We ran PBEsol on a Ga dopant on a Sn site (GaSn) in ordered Sn0.125Ge0.125Si0.75 (space group P-42m) (1/4 substitution) and found that its lattice constant a is 5.565 Å, its lattice constant c is 5.577 Å and its change in volume per atom is -1.480 %.
When Cl substituting for O (6-fold site) in Sr2HfZrO6 (space group I4/m) (1 in 24) is calculated with PBEsol, the lattice constant a is 5.724 Å, the lattice constant c is 8.524 Å, the mean distance from the doped site to its 2 nearest neighbours is 2.432 Å and the change in volume per atom is 2.675 %.
When ordered Si0.5Ge0.5 (space group C2/m) is calculated with r²SCAN, the lattice constant a is 17.09 Å, the lattice constant b is 3.925 Å and the lattice constant c is 7.841 Å.
We ran PBE on ordered RuGe0.5Si0.5 (space group P2_1) and found that its lattice constant a is 4.805 Å, its lattice constant b is 4.815 Å, its lattice constant c is 4.823 Å, its density is 9.015 g/cm³, its mean distance to the nearest neighbour is 2.426 Å and its β of the conventional cell is 91.04 °.
We ran PBE on As substituting for Ge in HfGe (space group P-3m1) (25% As) and found that its lattice constant a is 3.504 Å, its lattice constant c is 7.759 Å, its mean distance from the doped site to its 3 nearest neighbours is 2.553 Å and its change in volume per atom is 0.283 %.
We ran PBEsol on RuNiSi2 (space group P2_1) and found that its lattice constant a is 4.566 Å, its lattice constant b is 4.609 Å, its lattice constant c is 4.566 Å, its density is 7.463 g/cm³, its mean distance to the nearest neighbour is 2.371 Å and its β of the conventional cell is 90.05 °.
When a S dopant on an O site (SO) (site 2 of 5) in ordered Cd0.4Zn0.6O (space group Cm) (1/15 substitution) is calculated with PBE, the lattice constant a is 11.61 Å, the lattice constant b is 3.418 Å, the lattice constant c is 8.500 Å, the mean distance from the doped site to its 4 nearest neighbours is 2.400 Å and the change in volume per atom is 2.811 %.
We ran PBE+D3(BJ) on a Zr dopant on a vanadium site (Zr_V) (5-fold site) in BiVC2 (space group P3m1) (25% Zr substitution) and found that its lattice constant a is 3.512 Å, its lattice constant c is 12.17 Å, its mean distance from the doped site to its 5 nearest neighbours is 2.217 Å and its change in volume per atom is 5.680 %.
When Fe6SSe5 (space group Pm) is calculated with rev-vdW-DF2, the lattice constant a is 6.506 Å, the lattice constant b is 3.638 Å, the lattice constant c is 9.040 Å, the density is 5.921 g/cm³, the mean distance to the nearest neighbour is 2.249 Å and the β of the conventional cell is 92.69 °.
We ran PBE+D3(BJ) on a Bi dopant on a S site (BiS) (site 1 of 4) in W3ZrS8 (space group P-6m2) (1/24 substitution) and found that its lattice constant a is 3.248 Å, its lattice constant c is 24.62 Å, its mean distance from the doped site to its 3 nearest neighbours is 2.885 Å and its change in volume per atom is 2.405 %.
When permingeatite (Cu3SbSe4) is calculated with r²SCAN, the lattice constant a is 5.664 Å, the lattice constant c is 11.29 Å, the density is 5.761 g/cm³, the mean distance to the nearest neighbour is 2.426 Å and the shortest distance between two atoms is 2.398 Å. Experiment gives it a = 5.654 Å and a density of 6 g/cm³ (298 K, pycnometric).
We ran PBEsol on Si3Ge5 (space group P-43m) and found that its lattice constant a is 5.588 Å.
When Ag (space group Fm-3m) is calculated with PBEsol, the lattice constant a is 4.053 Å. Measurements on it find a = 4.08 Å (cubic, 300 K).
We ran PBE on a W dopant on a Ta site (WTa) in Ta2NbAl9 (space group Fmmm) (1/6 substitution) and found that its lattice constant a is 5.445 Å, its lattice constant b is 8.557 Å, its lattice constant c is 16.34 Å, its mean distance from the doped site to its 12 nearest neighbours is 2.820 Å and its change in volume per atom is -0.655 %.
When Ni2P (space group P-62m) is calculated with PBEsol, the lattice constant a is 5.802 Å, the lattice constant c is 3.324 Å, the density is 7.627 g/cm³, the mean distance to the nearest neighbour is 2.235 Å and the mean distance from P to its 9 nearest neighbours is 2.321 Å. Experiment gives Ni2P (P-62m) a = 5.861 Å (Ni2P type, 298 K, powder XRD) and a density of 7.33 g/cm³ (hexagonal, theoretical density).
We ran PBEsol on TiTaC (space group Imma) and found that its lattice constant a is 6.164 Å, its lattice constant b is 6.197 Å, its lattice constant c is 8.283 Å, its density is 10.11 g/cm³, its mean distance to the nearest neighbour is 2.110 Å and its shortest distance between two atoms is 2.107 Å.
When β-Ge3N4 (space group P6_3/m) is calculated with PBE, the lattice constant a is 8.129 Å, the lattice constant c is 3.114 Å, the density is 5.104 g/cm³, the mean distance to the nearest neighbour is 1.854 Å and the mean distance from Ge to its 4 nearest neighbours is 1.857 Å. In experiments on it, a = 8.028, c = 3.077 Å (β). In experiments on Ge3N4 (hexagonal), the density is 5.25 g/cm³ (powder, 298 K).
We ran PBE on SiO2 (space group Imma) and found that its lattice constant a is 5.287 Å, its lattice constant b is 9.668 Å and its lattice constant c is 8.936 Å.
When Sn3Ge2Pb (space group Imm2) is calculated with PBEsol, the lattice constant a is 4.434 Å, the lattice constant b is 13.39 Å, the lattice constant c is 6.345 Å, the density is 6.249 g/cm³, the mean distance to the nearest neighbour is 2.693 Å and the shortest distance between two atoms is 2.653 Å.
We ran PBE+D3(BJ) on a Sb dopant on a Se site (SbSe) (next to 3 Ta) in TaWS2Se2 (space group P3m1) (25% Sb substitution) and found that its lattice constant a is 3.249 Å, its lattice constant c is 12.76 Å, its mean distance from the doped site to its 3 nearest neighbours is 2.997 Å and its change in volume per atom is 0.724 %.
We ran PBE on Ni2MnGa (space group I4/mmm) and found that its lattice constant a is 3.804 Å, its lattice constant c is 6.748 Å, its density is 8.234 g/cm³, its mean distance to the nearest neighbour is 2.542 Å and its shortest distance between two atoms is 2.542 Å. When it is measured, a = 3.852, c = 6.58 Å (non-modulated tetragonal martensite). When Ni2MnGa (L2_1, Fm-3m) is measured, the density is 8.14 g/cm³ (powder, X-ray density from cell with a = 5.823 A, X-ray diffraction).
When a Te dopant on a Sb site (TeSb) (next to 1 Cu and 3 Mg) in SrMgCuSb2 (space group P3m1) (1/12 substitution) is calculated with PBEsol, the lattice constant a is 4.440 Å, the lattice constant c is 7.907 Å, the mean distance from the doped site to its 4 nearest neighbours is 2.932 Å and the change in volume per atom is 0.582 %.
When a Bi dopant on a S site (BiS) (next to 3 Cd and 1 Mg) in ordered Mg0.5Cd0.5S (space group R3m) (1/14 substitution) is calculated with PBE, the lattice constant a is 4.132 Å, the lattice constant c is 20.53 Å, the mean distance from the doped site to its 4 nearest neighbours is 2.826 Å and the change in volume per atom is 3.128 %.
We ran r²SCAN on a Sn dopant on a Zr site (SnZr) in TiZrCN (space group R3m) (1/7 substitution) and found that its lattice constant a is 3.169 Å, its lattice constant c is 15.54 Å, its mean distance from the doped site to its 6 nearest neighbours is 2.275 Å and its change in volume per atom is 0.223 %.
When a Sb dopant on a Sn site (SbSn) in ordered Sn0.5Ge0.25Si0.25O2 (space group Cmmm) (1/4 substitution) is calculated with PBE, the lattice constant a is 6.480 Å, the lattice constant b is 6.582 Å, the lattice constant c is 6.111 Å, the mean distance from the doped site to its 6 nearest neighbours is 2.076 Å and the change in volume per atom is 1.752 %.
When a W dopant on a Ti site (WTi) in TiMoAl4 (space group Amm2) (16.7% W-doped, at a (010) biaxial strain of -1% (ordered structure's axes)) is calculated with PBEsol, the lattice constant a is 3.913 Å, the lattice constant b is 3.890 Å, the lattice constant c is 11.88 Å, the mean distance from the doped site to its 12 nearest neighbours is 2.794 Å and the change in volume per atom is 0.173 %.
We ran PBEsol on B6PN5 (space group P31m) and found that its lattice constant a is 4.614 Å and its lattice constant c is 4.411 Å.
We ran PBEsol on O substituting for C (site 3 of 3) in monoclinic Nb6C5 (space group C2/m) (6.67% O) and found that its lattice constant a is 5.434 Å, its lattice constant b is 9.437 Å, its lattice constant c is 5.428 Å, its mean distance from the doped site to its 6 nearest neighbours is 2.266 Å and its change in volume per atom is -0.245 %.
When ordered MgGe0.5Si0.5N2 (space group Pc) is calculated with PBE, the lattice constant a is 5.125 Å, the lattice constant b is 6.583 Å and the lattice constant c is 5.420 Å.
We ran PBE on a Si dopant on a Ga site (SiGa) in Ti2GaAs3 (space group P-6m2) (1/4 substitution) and found that its lattice constant a is 3.615 Å, its lattice constant c is 10.57 Å, its mean distance from the doped site to its 6 nearest neighbours is 2.942 Å and its change in volume per atom is 1.845 %.
When Fe substituting for Pt (4-fold site) in Pt2Pd4GeSi2 (space group Amm2) (1 in 8) is calculated with PBE, the lattice constant a is 3.601 Å, the lattice constant b is 11.22 Å, the lattice constant c is 6.616 Å, the mean distance from the doped site to its 4 nearest neighbours is 2.417 Å and the change in volume per atom is -1.186 %.
We ran PBE on TaW3GeSi7 (space group Cm) and found that its lattice constant a is 8.633 Å, its lattice constant b is 3.252 Å and its lattice constant c is 12.64 Å.